[r2SCANh] Al₂O₃ (#12), in the Ga₂O₃ lattice: theoretical E_g (direct) = 5.629 eV [experiment: unstrained Al2O3 (α (sapphire), R-3c): band gap 8.8 eV]
[DFT-HSE06] O₁₂WY₆ (#148), ε_biax = +1.5% in the (112̄0) plane: theoretical E_g (direct) = 4.663 eV
[GW (G0W0@r2SCAN)] MgGeO3 (C2/m): theoretical E_g (direct) = 5.684 eV [experiment: MgGeO3 (Pbca): optical gap 5.68 eV (polycrystal, 295 K, diffuse reflectance)]
[DFT-HSE06] Ba₃Lu₄O₉ (#155), [112̄0]–[11̄00] shear strain: +3.6%: theoretical E_g (direct) = 4.696 eV [experiment: unstrained Ba3Lu4O9 (R3): band gap 5.64 eV (powder, diffuse reflectance)]
[DFT-r2SCAN] Na2ZnSiS4 (I-4): theoretical E_g (direct) = 3.913 eV
[DFT-HSE06] Au2Ga2GeO6 (C2/m), at 9 GPa: theoretical E_g (direct) = 1.593 eV
[AM05] BeMgS₄Zn₂ (#111), ε_biax = -0.5% in the (100) plane: theoretical E_g (direct) = 2.910 eV
[DD-RSH-CAM] sphalerite TeZn: theoretical E_g (direct) = 2.414 eV [experiment: band gap 2.3 eV (bulk)]
[SOGGA11] Cd3SSe2 (Cmc21), on the lattice of Hg3SSe2: theoretical E_g (direct) = 1.699 eV
[DFT-HSE06] antifluorite Rb₂S (#225): theoretical E_g (direct) = 3.247 eV
[DFT-r2SCAN] Cl₅Cs₃Li₂ (#44): theoretical E_g (direct) = 5.973 eV
[GW (G0W0@PBE)] AsAu₂InTe₄ (#1): theoretical E_g (direct) = 0.764 eV
[vdW-DF3-opt1] HgMg₃S₄ (#65), [100]–[010] shear strain: +5.4% (remark: doubtful: the gap is so narrow that the bands may be crossed or inverted): theoretical E_g (direct) = 0.100 eV
[GW (G0W0@PBEsol)] LiBeZrAu (F-43m): theoretical E_g (direct) = 1.357 eV
[HISS] AsGaHgS (#160): theoretical E_g (direct) = 1.270 eV, harmonic average of the effective mass of holes over crystal directions = 0.177 m₀
[DFT-HSE06] R-Nb₂O₅, [010]–[001] shear strain: +1.8%: theoretical E_g (direct) = 4.426 eV [experiment: unstrained Nb2O5 (orthorhombic, Pbam): band gap 3.5 eV]
[DFT-r2SCAN] K2LiIrBr6 (P-3m1): theoretical E_g (direct) = 2.037 eV
[vdW-DF2] GeZr2S3Se3 (P3m1) (remark: doubtful: the gap is so narrow that the bands may be crossed or inverted): theoretical E_g (direct) = 0.533 eV
[DD-PBE0] BiI₂O₂Y (#99), ε_biax = +2% in the (001) plane: theoretical E_g (direct) = 3.117 eV
[optPBE-vdW] alpha-SSn, ε = +2% along [001], all other strain components zero: theoretical E_g (direct) = 1.341 eV [experiment: unstrained SSn (orthorhombic puckered-layer (Pmcn), Pnma): smallest direct gap 1.28 eV (300 K, polarized reflection/transmission)]
[HISS+SOC] YAlWS6 (P312): theoretical E_g (direct) = 0.747 eV
[OFR2] AgBa₂LiP₂ (#187), in the LiBa₂AgAs₂ lattice: theoretical E_g (direct) = 0.834 eV
[M06-HF] KRhTe₂ (#166): theoretical E_g (direct) = 5.761 eV
[DFT-r2SCAN] GaB4N4P (R3m) (remark: doubtful: the gap is so narrow that the bands may be crossed or inverted): theoretical E_g (direct) = 0.952 eV